According to B3LYP, cubic Si28BC3 (space group I-43m, #217) has a density of 2.42 g/cm³ and an energy above competing phases of 240 meV/atom.
At the r2SCAN level, the (10-10) hexagonal TiMoN2 surface (space group P-6m2, #187) shows a surface energy of 2.53 J/m².
At the r2SCAN level, Ba3Ru2O9 (space group R-3m) shows a shear modulus of 51 GPa and a Young's modulus of 133 GPa.
According to r2SCAN, SrCo2O4 (space group P21/m) has a shear modulus of 86 GPa and a Young's modulus of 220 GPa.
According to r2SCAN+rVV10, Ra4TiAs4 (space group P-43n) has a net magnetic moment of 0.00 μB per atom.
At the RPA, on RPBE's structures level, the (0001) surface of Tm2N (space group R-3m) shows an adsorption energy of CO in the RPA of -2.14 eV.
According to r2SCAN+rVV10, rhombohedral rubidium hexahydroxostannate(IV) (space group R-3, #148) (remark: with a line 85% as strong at 525 cm⁻¹) has a strongest Raman line above 50 cm⁻¹ of 3498 cm⁻¹.
According to r2SCAN+rVV10, tetragonal Cu4Zn5 (space group P4/mmm, #123) has a formation energy of -0.05 eV per atom.
According to r2SCAN, V4Pd5 (space group I4/mmm) has a largest atomic moment of 1.54 μB, a magnetisation of 0.00 T, a size of the spin polarisation at Fermi level of 0.00 % and a lead of parallel spins over the best other order of -47 meV per magnetic atom.
At the HSE06 level, monoclinic ordered CdSnSb1.5P0.5 (space group C2, #5) shows a calculated least direct gap of 0.35 eV and a calculated band gap with spin-orbit coupling of 0.21 eV.
According to PBEsol, SrNi4As2 (space group R-3m) has a surface energy of the lowest termination of the easiest face of 0.94 J/m² and a work function of the lowest termination of the easiest face of 3.21 eV.
At the r2SCAN+rVV10 level, trigonal KLa2Se3 (space group P-3m1, #164) shows a bulk modulus of 45 GPa.
According to the study of a defect (r2SCAN+rVV10, against HSE06's band edges), interstitial Al in monoclinic GeP (space group C2/m) has a defect's formation energy in mid-gap, under the growth that favours it of 2.58 eV and an interstitial's formation energy in mid-gap, from its element of 1.16 eV.
At the r2SCAN+rVV10 level, Sr2SeBr2 (space group P-3m1) shows a formation energy of -2.37 eV per atom.
According to r2SCAN, β-gallium oxide hydroxide (space group Pmn21, #31) has a net magnetic moment of 0.00 μB per atom.
At the r2SCAN level, Li4RhIn (space group P21/m) shows a bulk modulus of 44 GPa.
According to r2SCAN, the (110) surface of K2NaFeO3 (space group C2/m) has a surface energy of 0.45 J/m².
At the r2SCAN level, the (213) D022 hafnium trialuminide surface (space group I4/mmm, #139) shows a work function of 4.00 eV.
At the r2SCAN+rVV10 level, Rb2S2 (space group P-62m) shows a volume of 33.9 Å³ per atom. Experiment gives Rb2S2 (R-3m) a volume of 39.38 Å³/atom (diffraction).
According to r2SCAN, hexagonal Y5Ga3 (space group P63/mcm, #193) has an elongation of the equilibrium shape of 1, a flatness of the equilibrium shape of 1.136, a share of the equilibrium shape on its main form of face of 29 %, a mean surface energy of the equilibrium shape of 1.13 J/m², a formation energy of a 5 nm particle of -0.352 eV per atom and a sphericity of the equilibrium shape of 0.97.
According to r2SCAN with the RPA's correction, the neutral V_Fe defect in cubic Fe3Ir (space group Fm-3m, #225) has an energy of a vacancy of Fe with the RPA's correction of 1.83 eV.
According to r2SCAN, monoclinic Nb3Mo7 (space group C2/m, #12) has a formation energy of -0.10 eV per atom.
At the r2SCAN+rVV10 level, tetragonal CdIn2SnAs4 (space group I-4, #82) shows a density of 5.63 g/cm³, a cohesive energy of 3.06 eV/atom and a states at Fermi level of 0.002 per eV per atom.
According to r2SCAN+rVV10, orthorhombic CsLuCdTe3 (space group Cmcm, #63) has a volume of 36.1 Å³ per atom. When it is measured, the volume is 36.40 Å³/atom (293 K, diffraction).